{"formula": "TiSi (titanium monosilicide)", "case": "(010) slab, thickness t ≈ 8 Å", "xc": "DFT-PBE", "length of lattice vector a [Å]": 3.644, "cell length b [Å]": 3.802, "average nearest-neighbor distance ⟨d_NN⟩ [Å]": 2.634, "thickness excluding van der Waals radii [Å]": 6.283}
{"formula": "MgInAlO₄", "sg": "R3m", "xc": "DFT-PBEsol", "length of lattice vector a [Å]": 3.284, "cell parameter along the c axis [Å]": 25.16}
{"formula": "Ga2Al2Se3S3", "sg": "P1", "case": "Cl substituting for S (next to 2 Al and 1 Ga), 16.7% Cl", "xc": "DFT-PBE", "length of lattice vector a [Å]": 7.005, "cell length b [Å]": 6.852, "cell parameter along the c axis [Å]": 7.295, "average bond length at the dopant site (3 nearest neighbors) [Å]": 2.716, "ΔV/V (per-atom volumes) [%]": 4.865}
{"formula": "vanadium dioxide(R)", "expt.": "a = 4.556, c = 2.86 Å (rutile, high-temperature form), density 4.65 g/cm³ (tetragonal, theoretical density)", "xc": "DFT-PBEsol", "length of lattice vector a [Å]": 4.554, "cell parameter along the c axis [Å]": 2.816, "crystallographic density D_x [g/cm^3]": 4.716, "average nearest-neighbor distance ⟨d_NN⟩ [Å]": 1.913, "closest atom–atom distance [Å]": 1.913}
{"formula": "Mg₂PdAg", "sg": "Cmmm", "case": "Au substituting for Ag (AuAg), +1.2% (110) epitaxial strain, dopant fraction 1/8", "xc": "DFT-PBE", "length of lattice vector a [Å]": 4.532, "cell length b [Å]": 4.627, "cell parameter along the c axis [Å]": 6.722, "average bond length at the dopant site (14 nearest neighbors) [Å]": 3.065, "ΔV/V (per-atom volumes) [%]": -0.152}
{"formula": "NbMoSe₂S₂", "sg": "P-6m2", "xc": "PBE+D3(BJ)", "length of lattice vector a [Å]": 3.278, "cell parameter along the c axis [Å]": 12.36}
{"formula": "InGaP2", "sg": "P3m1", "case": "Cd substituting for In (site 1 of 2), 25% Cd", "xc": "DFT-PBEsol", "length of lattice vector a [Å]": 7.937, "cell parameter along the c axis [Å]": 6.598, "average bond length at the dopant site (4 nearest neighbors) [Å]": 2.503, "ΔV/V (per-atom volumes) [%]": -0.720}
{"formula": "NbAsP", "sg": "C2/m", "case": "W substituting for Nb, 16.7% W", "xc": "DFT-PBE", "length of lattice vector a [Å]": 9.101, "cell length b [Å]": 3.335, "cell parameter along the c axis [Å]": 7.693, "average bond length at the dopant site (9 nearest neighbors) [Å]": 2.652, "ΔV/V (per-atom volumes) [%]": -1.079}
{"formula": "cubic silicon diphosphide", "expt.": "a = 5.707 Å (298 K, diffraction)", "xc": "DFT-PBEsol", "length of lattice vector a [Å]": 5.691, "crystallographic density D_x [g/cm^3]": 3.245, "average nearest-neighbor distance ⟨d_NN⟩ [Å]": 2.237, "closest atom–atom distance [Å]": 2.160}
{"formula": "Cu₂MnSnS₄ (copper manganese tin sulfide)", "sg": "Fmm2", "expt.": "Cu2MnSnS4 (tetragonal, I-42m): density 4.343 g/cm³ (X-ray density)", "xc": "DFT-PBEsol", "length of lattice vector a [Å]": 7.674, "cell length b [Å]": 7.677, "cell parameter along the c axis [Å]": 10.70, "crystallographic density D_x [g/cm^3]": 4.520, "average nearest-neighbor distance ⟨d_NN⟩ [Å]": 2.311, "mean separation ⟨d⟩ between tin and its 4 closest neighbors [Å]": 2.454}
{"formula": "SnGeSe2", "sg": "Pmn21", "xc": "rVV10", "length of lattice vector a [Å]": 4.086, "cell length b [Å]": 11.52, "cell parameter along the c axis [Å]": 4.580}
{"formula": "InAlGa₃Sb₅", "sg": "Pm", "xc": "DFT-PBEsol", "remark": "doubtful: the k-mesh, or the interpolation on it, may be too coarse", "length of lattice vector a [Å]": 7.565, "cell length b [Å]": 4.421, "cell parameter along the c axis [Å]": 18.10, "∠(a, c) of the conventional cell [°]": 97.78}
{"formula": "ScAlIn₂O₆", "sg": "R3", "xc": "DFT-PBEsol", "length of lattice vector a [Å]": 5.280, "cell parameter along the c axis [Å]": 14.06, "crystallographic density D_x [g/cm^3]": 5.835, "average nearest-neighbor distance ⟨d_NN⟩ [Å]": 1.987, "mean separation ⟨d⟩ between indium and its 6 closest neighbors [Å]": 2.196, "mean separation ⟨d⟩ between aluminum and its 6 closest neighbors [Å]": 1.946}
{"formula": "HfTi3O8", "sg": "Cmmm", "case": "N substituting for O (site 2 of 3), 6.25% N", "xc": "DFT-PBEsol", "length of lattice vector a [Å]": 6.566, "cell length b [Å]": 6.648, "cell parameter along the c axis [Å]": 6.058, "average bond length at the dopant site (3 nearest neighbors) [Å]": 2.026, "ΔV/V (per-atom volumes) [%]": 0.838}
{"formula": "NbWGeSi3", "sg": "Pm", "case": "Ga substituting for Si (next to 4 Ge, 3 Nb, 1 Si and 2 W), 1 in 12", "xc": "DFT-PBEsol", "length of lattice vector a [Å]": 4.661, "cell length b [Å]": 4.610, "cell parameter along the c axis [Å]": 8.017, "average bond length at the dopant site (10 nearest neighbors) [Å]": 2.699, "ΔV/V (per-atom volumes) [%]": 0.736}
{"formula": "RuNiSi₂", "sg": "Pmn2₁", "case": "Al substituting for Si (AlSi) (site 2 of 2), 12.5% Al doping", "xc": "DFT-r2SCAN", "length of lattice vector a [Å]": 3.029, "cell length b [Å]": 5.488, "cell parameter along the c axis [Å]": 6.197, "average bond length at the dopant site (8 nearest neighbors) [Å]": 2.506, "ΔV/V (per-atom volumes) [%]": 0.952}
{"formula": "Ta2WMoP4", "sg": "Amm2", "xc": "DFT-r2SCAN", "length of lattice vector a [Å]": 3.273, "cell length b [Å]": 6.490, "cell parameter along the c axis [Å]": 11.36}
{"formula": "SnGeSb₂Te₅", "sg": "Cm", "expt.": "SnGeSb2Te5 (trigonal, P-3m1): density 6.46 g/cm³ (X-ray density)", "xc": "DFT-PBEsol", "length of lattice vector a [Å]": 13.48, "cell length b [Å]": 6.101, "cell parameter along the c axis [Å]": 9.490, "crystallographic density D_x [g/cm^3]": 6.372, "average nearest-neighbor distance ⟨d_NN⟩ [Å]": 2.904, "∠(a, c) of the conventional cell [°]": 134.2}
{"formula": "Sc₃GaC", "sg": "Pm-3m", "expt.": "a = 4.47 Å (powder)", "xc": "DFT-PBE", "length of lattice vector a [Å]": 4.483}
{"formula": "half-Heusler LiInSn", "expt.": "a = 6.676 Å (powder, diffraction)", "xc": "DFT-PBEsol", "length of lattice vector a [Å]": 6.681, "crystallographic density D_x [g/cm^3]": 5.357, "average nearest-neighbor distance ⟨d_NN⟩ [Å]": 2.893, "closest atom–atom distance [Å]": 2.893}
{"formula": "Sb₂SSeTe", "sg": "R3m", "xc": "PBE+D3(BJ)", "length of lattice vector a [Å]": 4.058, "cell parameter along the c axis [Å]": 28.21, "crystallographic density D_x [g/cm^3]": 5.971, "average nearest-neighbor distance ⟨d_NN⟩ [Å]": 2.856, "mean interlayer d-spacing [Å]": 9.402}
{"formula": "monoclinic zirconia", "case": "Nb substituting for Zr (NbZr), 25% Nb doping", "xc": "DFT-PBE", "length of lattice vector a [Å]": 5.154, "cell length b [Å]": 5.208, "cell parameter along the c axis [Å]": 5.365, "average bond length at the dopant site (7 nearest neighbors) [Å]": 2.136, "ΔV/V (per-atom volumes) [%]": -1.777}
{"formula": "Ag₂BrI", "sg": "R3m", "case": "S substituting for Br (SBr), 1 in every 7 substituted", "xc": "DFT-PBEsol", "length of lattice vector a [Å]": 4.422, "cell parameter along the c axis [Å]": 21.63, "average bond length at the dopant site (4 nearest neighbors) [Å]": 2.387, "ΔV/V (per-atom volumes) [%]": -2.210}
{"formula": "NiTi2", "sg": "Fm-3m", "case": "Ag substituting for Ni, 1 in 8", "xc": "DFT-PBEsol", "length of lattice vector a [Å]": 5.817, "average bond length at the dopant site (8 nearest neighbors) [Å]": 2.676, "ΔV/V (per-atom volumes) [%]": 2.604}